vdW-DF2 run on Rb3BiSe4 (I-43m, #217) finished: mean atomic volume = 39 A^3/atom
MS-B86bl run on CoWF6 (R-3, #148), constrained to the MnWF6 lattice finished: theoretical electronic band gap = 0.0 eV
N12 run on MgHgS2 (R3m) finished: conduction-band effective mass = 0.15 m_0
HSE06+BSE run on Al2O3 (aluminum(III) oxide) (Cmc2_1, #36), +1% biaxial strain parallel to (001) finished: E_b^exc of the direct-exciton ground state = 0.936 eV, energy of the lowest optically active exciton = 4.982 eV, n at 589 nm including e–h interaction = 1.649 [experiment: unstrained Al2O3 (R-3c): exciton binding = 0.13 eV (from a model of the critical points, by vacuum ultraviolet spectroscopy); unstrained Al2O3 (corundum, R-3c): refractive index = 1.77 (298 K)]
r2SCAN+rVV10 run on CuInSn (P4/nmm, #129) finished: theoretical electronic band gap = 0.0 eV
DFT (LDA) run on SnO (Pmn21) (remark: without LO-TO splitting) finished: highest-frequency Γ mode without LO–TO splitting = 480 1/cm
PET-OMAD-S (machine-learned potential) run on ordered Ba0.5Ca0.5SnTe2 (P2/m, #10) (remark: without LO-TO splitting) finished: highest-frequency Γ mode without LO–TO splitting = 159 1/cm
DFT-r2SCAN run on Y2LuAlO (P4/mmm, #123), at 10 gigapascals (remark: without LO-TO splitting) finished: highest-frequency Γ mode without LO–TO splitting = 504 1/cm
r2SCAN-L run on Hf2GeN (P63/mmc), +2.4% biaxial strain in the (0001) plane (remark: doubtful) finished: E_strain = 10.35 meV atom⁻¹
DFT-HSE06 run on SrNiCuAl (R3m, #160) (remark: doubtful: it includes the strain energy of another functional's geometry) finished: heat of formation = -0.3 eV/atom
PET-OMAD-S (machine-learned potential) run on Cu2HgTiTe4 (I-42m, #121) finished: elastic modulus C44 = 9.31 GPa, Poisson's ratio (Voigt–Reuss–Hill average) = 0.424, polycrystalline longitudinal elastic wave velocity v_l = 3.153 km s⁻¹, transverse wave speed c_T in a polycrystalline solid = 1.147 km s⁻¹, elastic Debye temperature θ_D = 127.2 K
HISS run on ordered Cd0.25Zn0.25Hg0.5Se0.25Te0.75 (Cm, #8) finished: m_h* (harmonic average over directions) = 0.195 m_0, enthalpy of mixing ΔH_mix from the R3m end members CdHg3SeTe3 and CdZn3SeTe3 = 2.245 meV atom⁻¹